{"formula": "Au₄Si (110) surface", "sg": "I4̄2m", "case": "4.0 Å thick film", "xc": "DFT-PBEsol", "computed energy gap [eV]": 0.00}
{"formula": "Ag₂GeS₃", "sg": "Cmc2₁", "measured": "band gap = 1.98 eV (optical absorption edge)", "xc": "evGW0@r2SCAN", "computed energy gap [eV]": 1.82}